When the cesium potassium cadmium chloride CsKCdCl4 (space group P21/m, No. 11) is calculated with r2SCAN+rVV10, the energy above hull is 63 meV/atom, the cohesive energy is 3.11 eV/atom and the density is 3.08 g/cm³. We ran r2SCAN+rVV10 on the Sr-Pt compound Sr4Pt (space group Cmce, No. 64) and found that its unscreened plasma energy of free electrons is 2.00 eV, its least unscreened plasma energy over polarisations is 1.81 eV, its lowest plasmon is 5.10 eV, its plasmonic quality −ε1/ε2 at 633 nm is 0.95, its sunlight absorbed by an opaque piece is 38 % and its daylight through a 10 nm film is 56 %. We ran DFT-r2SCAN on the copper niobium telluride CuNb2Te4 (space group C2/m, No. 12) and found that its interband ε2 (0.5 eV) is 37, its interband ε2 (0.75 eV) is 19, its interband ε2 (1 eV) is 12, its interband ε2 (1.25 eV) is 12, its interband ε2 (1.5 eV) is 12 and its interband ε2 (2 eV) is 12. When the Ta-W compound Ta5W11 (space group Pm, No. 6) is calculated with DFT-r2SCAN, the calculated band gap is 0.00 eV. We ran r2SCAN+rVV10 on PdS2 (palladium disulfide) (space group C2/m, No. 12) and found that its volume is 18.8 Å³ per atom. In experiments on PdS2 (Pbca), the volume is 18.99 Å³/atom (diffraction). When Zr3NiRhPdAl3 (space group P-6) is calculated with DFT-r2SCAN (remark: metallic, and in good metals electrons carry most of the heat), the electronic thermal conductivity by Wiedemann Franz at 300 K is 17 W/(m K), the bulk over shear modulus is 2.34, the longitudinal sound speed is 5.90 km/s, the transverse sound speed is 3.08 km/s, the mean sound speed is 3.44 km/s, the Debye temperature is 399 K and the minimum lattice thermal conductivity is 1.0 W/(m K). When iridium-193 Mössbauer spectra of Pa-Ir compound PaIr3 (space group Pm-3m, No. 221) is calculated with DFT-r2SCAN, the isomer shift against Ir metal (Ir) is 0.62 mm/s. When La2SiBC (space group P21/m, No. 11) is calculated with DFT-r2SCAN, the volume is 19.9 Å³ per atom. We ran DFT-r2SCAN on the iron nickel arsenide FeNi12As3 (space group P4/mmm, No. 123) and found that its states at the Fermi level is 0.82 per eV per atom. We ran DFT-r2SCAN on Ba6O3NF2 (space group C2/m) and found that its permittivity at 633 nm (ε1) is 2.8 and its permittivity at 633 nm (ε2) is 0.82. We ran r2SCAN+U+rVV10 on MgFeBr4 (space group C2/m) and found that its electron mass within layers is 1.4 m_e, its electron density of states mass is 2.3 m_e, its effective density of conduction states at 300 K is 8.8e+19 per cm³, its distance to the next conduction band of its spin is 0.83 eV, its distance to the conduction bottom of the other spin is 1.77 eV and its hole mass is 4.2 m_e. We ran DFT-r2SCAN on the rubidium barium copper hydride Rb2BaCu2H6 (space group C2/m, No. 12) and found that its distance to the next valence band is 0.04 eV.